First-principles data

At the HSE06 level, orthorhombic Sm2AlS (Cmcm) (remark: 4f levels left out) shows a calculated energy gap of 0.0 eV. At the HSE06 level, SnMo2O8 (P2/c) shows a calculated energy gap of 4.0 eV. At the r2SCAN+rVV10 level, hexagonal rubidium disulfide (P-62m) shows a calculated energy gap of 1.8 eV. According to HSE06, tetragonal BiAl2S4 (P4/nnc) has a calculated energy gap of 3.4 eV. At the HSE06 level, pyrite-type SnN2 shows a calculated energy gap of 2.4 eV. At the HSE06 level, orthorhombic Cu2CdSiTeS3 (Pmn2_1) shows a calculated energy gap of 1.7 eV. According to HSE06, cubic BaSr3O4 (Pm-3m) has a calculated energy gap of 3.9 eV. At the r2SCAN+U level, monoclinic BaMnV2O8 (C2/m) shows a calculated energy gap of 2.3 eV. At the r2SCAN level, tetragonal YScMg6 (P4/mmm) shows a calculated energy gap of 0.0 eV. At the G0W0 with spin-orbit coupling level, SrPbTi2O6 (Amm2) shows a calculated energy gap of 3.5 eV. As measured, Pb0.5Sr0.5TiO3 (alloy) has an optical gap of 3.55 eV (film). At the HSE06 level, orthorhombic RaAl4O7 (Pnma) shows a calculated energy gap of 5.8 eV. According to DD-r2SCANH with spin-orbit coupling, tetragonal GaTiTaO6 (P4_2nm) has a calculated energy gap of 4.0 eV. According to G0W0 with spin-orbit coupling, bismoclite (bismuth chloride oxide) has a calculated energy gap of 3.7 eV. Measurements on it find a band gap of 3.3 eV. According to r2SCAN, PbOsO3 (Fd-3m) has a calculated energy gap of 0.0 eV. At the HSE06 level, cubic HgP (Pa-3) shows a calculated energy gap of 0.8 eV. At the HSE06 level, YAg3Se3 (P-31m) shows a calculated energy gap of 1.6 eV. According to HSE06, inverse spinel zinc orthostannate (Imma) has a calculated energy gap of 2.8 eV. According to G0W0 with spin-orbit coupling, monoclinic Cd2Si2AsP3 (C2) has a calculated energy gap of 2.0 eV. At the HSE06 level, layered monoclinic germanium(IV) sulfide shows a calculated energy gap of 3.5 eV. In experiments on GeS2 (amorphous), the optical gap is 3.07 eV. According to r2SCAN+rVV10, tetragonal K2Ga3 (I4/mmm) has a calculated energy gap of 0.5 eV. At the r2SCAN+rVV10 level, MgZn4S5 (I-4) shows a calculated energy gap of 3.0 eV. According to HSE06, trigonal lanthanum scandium borate has a calculated energy gap of 6.4 eV. According to HSE06, monoclinic LiCu5I6 (C2) has a calculated energy gap of 3.0 eV. According to HSE06, tetragonal magnesium silver antimonide (I-4c2) has a calculated energy gap of 0.3 eV. Experimentally, MgAgSb (I-4c2) has a band gap of 0.16 eV (estimate from experiment). According to DD-RSH-CAM, rhombohedral SmAlH6 (R-3m) (remark: 4f levels left out) has a calculated energy gap of 3.5 eV. At the HSE06+D3 level, wurtz-stannite Li2CdSnS4 shows a calculated energy gap of 3.2 eV. In the lab, Li2CdSnS4 (Pmn21) shows a band gap of 3.26 eV (orthorhombic). At the G0W0 with spin-orbit coupling level, SrCaSi (Pnma) shows a calculated energy gap of 1.0 eV. According to r2SCAN, orthorhombic Cu2Se3 (Pmma) has a calculated energy gap of 0.0 eV. According to PBE0, monoclinic Ba2Hf3O8 (C2/m) has a calculated energy gap of 6.4 eV. According to HSE06, monoclinic Sr2SiS4 (P2_1/m) has a calculated energy gap of 4.0 eV. When it is measured, the optical gap is 4.35 eV (roughly, the onset of absorption, at an unstated temperature, by diffuse reflectance, on a powder). At the G0W0 with spin-orbit coupling level, orthorhombic BiRhO3 (Pnma) shows a calculated energy gap of 1.2 eV. Measurements on it find a band gap of 1.3 eV (powder, diffuse reflectance). At the DD-RSH-CAM level, tetragonal silicon disulfide shows a calculated energy gap of 4.9 eV.